Simulation summary

1. Li5MnPt6 (space group Immm), no spin: hybrid DFT (HSE06) theoretical bandgap 0.00 eV
2. UCu₂P₂O₁₀ (space group C2/m), (010) biaxial strain, ε = +1%: HSE03 theoretical bandgap 3.54 eV
3. CaFe₂C₂ (space group I4/mmm), at a pressure of 4 GPa: PET-OMat-S (machine-learned potential) cell volume per atom 11.5 Å³/atom
4. LuBiC₃N₆ (space group R3), (0001) biaxial strain, ε = -2%: DFT-PBEsol cell volume per atom 15.8 Å³/atom
5. Rb₂SrCaAsP (space group Pm), uniaxial strain ε = -1.5% along [100]: DFT (r2SCAN) cell volume per atom 36.1 Å³/atom
6. Hf3AuN (space group Pm-3m), +2% biaxial strain in the (110) plane: hybrid DFT (HSE06) DOS near EF (about ±0.2 eV) 0.372 states/eV per atom
7. FrRbK₂Cl₄ (space group P2/m): SCAN+rVV10 photon energy at which the absorption coefficient reaches 10 μm⁻¹ 6.252 eV, reflectivity R(λ = 589 nm) 5.650 %, optical constant n at 589 nm 1.624, k at 589 nm 0.000, optical constant n at 193 nm 1.994, k at 193 nm 0.214
8. CsNa₂Cl₃ (space group P3̄m1): PET-OMAD-S (machine-learned potential) lowest zone-center optical phonon frequency (negative if imaginary) 58.29 cm-1
9. Co2Ni2Cu3 (space group Imm2): hybrid DFT (HSE06) DOS near EF (about ±0.2 eV) 0.344 states/eV per atom, near-EF spin polarization -34.65 %, largest atomic spin magnetic moment 2.207 μ_B
10. Mn₂Fe₂Ni₃ (space group R3m), at a pressure of 5 GPa: PET-OMat-S (machine-learned potential) cell volume per atom 10.4 Å³/atom
11. triclinic silver dimolybdate, (100) biaxial strain, ε = -2%: hybrid DFT (HSE06) theoretical bandgap 3.42 eV; vs observed: unstrained Ag2Mo2O7 (P-1): band gap 2.63 eV (diffuse reflectance)
12. Cs₄CrSe₄ (space group I4̄2m), lattice parameters set to Cs₄CrTe₄ values: DFT-PBEsol avg. NN distance rNN 2.910 Å, d_avg (Se site to first-shell neighbours) 2.333 Å